{"formula": "Mg4ScZn5 (101)", "sg": "P4/mmm", "case": "12.8 Å thick layer", "xc": "PBEsol", "work function [eV]": 3.90}
{"formula": "TaPt3S4Se4", "sg": "P3m1", "case": "substitutional Te impurity at the S site (site 4 of 4), sublattice concentration 1/12", "xc": "r²SCAN", "density of states within about 0.4 eV of the Fermi level [states/eV per atom]": 0.211}
{"formula": "Hf3TiSSe7", "sg": "P3m1", "case": "neutral vacant Se site (site 2 of 7), simulation box of 36 atoms", "xc": "r²SCAN+D3(BJ)", "mean outward shift of the defect site's first shell of neighbours [Å]": 0.290, "largest shift of a host atom [Å]": 0.317}
{"formula": "MgAgBi", "sg": "P4/nmm", "xc": "PBEsol", "elastic constant C33 [GPa]": 82.06, "elastic constant C44 [GPa]": 4.82, "Poisson's ratio (Hill average)": 0.413, "longitudinal speed of sound in a polycrystal [km/s]": 2.883, "transverse speed of sound in a polycrystal [km/s]": 1.110, "elastic Debye temperature [K]": 131.7}
{"formula": "Ca2Zn2PS2Cl", "sg": "Imm2", "xc": "r²SCAN", "volume [Å³/atom]": 21.6}
{"formula": "Ba3CaIr2O9", "sg": "P-3m1", "case": "neutral vacant O site (next to 1 Ir), simulation box of 30 atoms", "xc": "PBEsol", "density of states within about 0.4 eV of the Fermi level [states/eV per atom]": 0.512, "spin polarisation near the Fermi level [%]": 3.23, "net spin moment of the cell [μB]": 4.88, "largest spin moment on one atom [μB]": 0.739}
{"formula": "Ga2Al2TeSe5", "sg": "P1", "xc": "GW (G0W0@HSE06)", "calculated band gap [eV]": 2.43}
{"formula": "K3Cl2I (11-20)", "sg": "P-3m1", "case": "4.6 Å thick layer", "xc": "N12-SX", "calculated band gap [eV]": 4.71}
{"formula": "LaFeAl2O6", "sg": "R3", "xc": "WC", "remark": "not the ground state", "calculated gap between filled and empty levels [eV]": 0.814}
{"formula": "MoIr2 (001)", "sg": "I41/amd", "case": "5.8 Å thick layer", "xc": "MACE-MPA-0 (machine-learned potential)", "surface energy [J/m2]": 3.17}
{"formula": "HfS3", "sg": "P21/m", "case": "Ni substituting for S (site 3 of 3), 16.7% Ni", "observed": "undoped HfS3 (P21/m): band gap 1.95 eV", "xc": "HSE06", "calculated widest gap near the Fermi level [eV]": 0.782, "calculated gap between filled and empty levels [eV]": 0.782}
{"formula": "Sc4TeSe3", "sg": "Pmmm", "case": "neutral vacant Sc site (site 1 of 3), simulation box of 32 atoms", "xc": "r²SCAN", "mean outward shift of the defect site's first shell of neighbours [Å]": -0.016, "largest shift of a host atom [Å]": 0.127}